{"formula": "Tl4HoTm3S8", "sg": "R-3m", "xc": "r²SCAN+rVV10", "remark": "4f levels left out", "energy above hull [meV/atom]": 0.0, "density [g/cm³]": 7.24, "formation energy with spin-orbit coupling [eV/atom]": -1.706}
{"formula": "Mg2Am3Sb3O14", "sg": "R-3m", "xc": "DFT (r2SCAN)", "mean electron effective mass [m_e]": 6.00}
{"formula": "C6H14Cl4N2Pd", "sg": "P-1", "xc": "r²SCAN+rVV10", "electrons per atom (filled shells, N 2p)": 2.7, "band centre from the valence band top (filled shells, N 2p) [eV]": -7.31, "electrons per atom (filled shells, H 1s)": 0.6, "band centre from the valence band top (filled shells, H 1s) [eV]": -6.04, "electrons per atom (filled shells, Pd 4d)": 8.8, "band centre from the valence band top (filled shells, Pd 4d) [eV]": -1.65}
{"formula": "C24H28O11S2", "sg": "C2", "xc": "r²SCAN+rVV10", "nearest neighbours (C–H) [Å]": 1.08, "nearest neighbours (C–O) [Å]": 1.21, "nearest neighbours (C–C) [Å]": 1.39, "nearest neighbours (O–S) [Å]": 1.43}
{"formula": "Ta2VRh5", "sg": "Pbam", "xc": "DFT (r2SCAN)", "nearest neighbours (V–Rh) [Å]": 2.63, "nearest neighbours (Ta–Rh) [Å]": 2.68}
{"formula": "YZn2Sn2", "sg": "Cmcm", "xc": "DFT (r2SCAN)", "unscreened plasma energy of free electrons [eV]": 4.82, "least unscreened plasma energy over polarisations [eV]": 3.28, "lowest plasmon [eV]": 13.72, "plasmonic quality −ε1/ε2 at 633 nm": 0.15, "sunlight absorbed by an opaque piece [%]": 33, "daylight through a 10 nm film [%]": 14}
{"formula": "LaNi2Cu3", "sg": "P6/mmm", "xc": "DFT (r2SCAN)", "volume [Å³/atom]": 14.7}
{"formula": "TiSnO3", "sg": "P21/m", "xc": "r²SCAN+rVV10", "shear modulus [GPa]": 32.7, "Young's modulus [GPa]": 80.7, "Poisson ratio": 0.23, "density [g/cm³]": 5.08, "hydrostatic bulk modulus [GPa]": 46.8, "universal anisotropy index": 1.7, "lab value": "TiSnO3 (R-3): bulk modulus = 23 GPa (synchrotron powder diffraction in a diamond anvil cell to 19 GPa)"}
{"formula": "Pb4GeTe5", "sg": "I4", "xc": "r²SCAN+rVV10", "formation energy [eV/atom]": -0.38}
{"formula": "HfFeGe", "sg": "P-62m", "xc": "DFT (r2SCAN)", "remark": "metallic, and in good metals electrons carry most of the heat", "bulk over shear modulus": 1.72, "longitudinal sound speed [km/s]": 4.87, "transverse sound speed [km/s]": 2.79, "mean sound speed [km/s]": 3.10, "Debye temperature [K]": 369, "minimum lattice thermal conductivity [W/(m K)]": 0.93}
{"formula": "Zr6CoAs2", "sg": "P-62m", "xc": "DFT (r2SCAN)", "remark": "metallic, and in good metals electrons carry most of the heat", "electronic thermal conductivity by Wiedemann Franz at 300 K [W/(m K)]": 12, "bulk over shear modulus": 1.84, "longitudinal sound speed [km/s]": 5.60, "transverse sound speed [km/s]": 3.14, "mean sound speed [km/s]": 3.50, "Debye temperature [K]": 388, "minimum lattice thermal conductivity [W/(m K)]": 0.92}
{"formula": "C8H8N2O2", "sg": "P-1", "xc": "hybrid DFT (HSE06)", "calculated band gap [eV]": 3.94}